DFT results

Within hybrid DFT (HSE06), an ordered In0.5Ga0.5Sb(11-20) slab (P3m1, #156) (8.9 Å thin film) is found to have an E_vac − E_CBM of 3.63 eV. ordered Mg0.5Zn0.5F2 (Cmmm, #65) (biaxial ε∥ = -2% on (001) ≡ {001}_tet) was studied in LAK, where its calculated maximum gap around the Fermi energy equals 5.515 eV and its calculated occupied-unoccupied gap equals 5.515 eV. A neutral N vacancy defect in rock-salt ZrN (Fm-3m, #225) (54-atom supercell) was studied in DFT (r2SCAN), where its average outward displacement of the defect's nearest neighbors equals 0.028 Å and its maximum atomic displacement in the host lattice equals 0.037 Å. As at the Se position in BaMgSe2 (R-3m, #166) (1 out of 14) was studied in DFT (PBE), where its substitutional energy equals 2.48 eV. ScBi2AlO6 (R3, #146) was studied in MACE-MPA-0+D3(BJ) (machine-learned potential), where its V/N equals 12.5 Å3/atom. Within PBEsol+D3, an AuGa(001) slab (Pnma, #62) (12.6 Å thin film) (remark: doubtful) is found to have a density of states within about 0.2 eV of the Fermi energy of 0.323 states/eV per atom. Within DFT (LDA), a freestanding sheet of GeS2 (P42/nmc, #137) (1 layer thick) is found to have a cleavage energy Ecl of 0.27 J/m2. Within rev-vdW-DF2, a sheet of ReSSe (P-1) (1 layer) is found to have a calculated smallest direct gap of 1.377 eV. In the lab, bulk ReSSe (alloy, P-1) shows an optical gap of 1.39 eV (exciton peak in optical absorption). Within DFT (r2SCAN), a NaCl-type LaAs(001) slab (9.2 Å thin film) is found to have an E_surf of 0.63 J/m2. Within WC, LaYTa2O8 (P2) is found to have a calculated electronic band gap of 3.94 eV. Within DFT (PBEsol), a neutral N vacancy (site 1 of 2) in delta-MoN (P63mc) (32-atom cell) is found to have an average outward displacement of the defect's nearest neighbors of 0.037 Å and a maximum atomic displacement in the host lattice of 0.095 Å. Sn at the Ga position in CuPt-ordered In0.5Ga0.5As (R3m, #160) (1 out of 7) was studied in AM05 (remark: doubtful: it includes the strain energy of another functional's geometry), where its substitutional energy equals 0.89 eV. Within PET-OMat-S (machine-learned potential), Sb at the Si position in α-cristobalite SiO2 (1 out of 8) is found to have a substitutional energy of 5.99 eV. Within LDA+U, a tetragonal scheelite BiVO4(001) slab (5.8 Å thin film) is found to have an E_vac − E_CBM of 4.52 eV. Within HSE06@PBE, ordered Ga0.5Al0.5As0.5P0.5 (Cm, #8) is found to have a calculated electronic band gap of 2.15 eV. NbWSe3Te (P3m1, #156) was studied in DFT (PBEsol) (remark: doubtful: the average over energy may be far from the value at the Fermi level itself, and can even change the other way), where its density of states within about 0.4 eV of the Fermi energy equals 0.482 states/eV per atom. Within DFT (LDA), ordered Ta0.5Nb0.5C (P4/mmm, #123) is found to have a V/N of 10.7 Å3/atom. an ordered Mg0.25Cd0.75(111) slab (Pm-3m, #221) (10.3 Å thin film) was studied in DFT (PBE), where its density of states within about 0.2 eV of the Fermi energy equals 0.447 states/eV per atom. Within r²SCAN+D4, a wurtzite ZnSe(11-20) slab (P63mc, #186) (8.1 Å thin film) is found to have an E_vac − E_CBM of 3.45 eV. As measured, ZnSe (F-43m) has an electron affinity of 4.09 eV (300 K). Within hybrid DFT (HSE06), a freestanding sheet of MoTe2 is found to have an E_vac − E_CBM of 3.49 eV. A freestanding sheet of monoclinic InSe (C2/m, #12) (2 ML) was studied in r²SCAN+D3(BJ), where its E_vac − E_CBM equals 3.79 eV. Experimentally, InSe (layered, R3m) has an electron affinity of 4.45 eV (few layers). The (001) surface of MgO (Fm-3m) (12.6 Å film) was studied in DFT (r2SCAN), where its E_vac − E_CBM equals 1.12 eV. In experiments on MgO (Fm-3m), the electron affinity is 1 eV. a pyrite-type SiP2(001) slab (Pa-3, #205) (11.4 Å thin film) was studied in DFT (PBE) (remark: doubtful: it includes the strain energy of another functional's geometry), where its E_surf equals 0.48 J/m2. Ge (Ia-3) was studied in DFT (PBE), where its density of states within about 0.4 eV of the Fermi energy equals 0.218 states/eV per atom.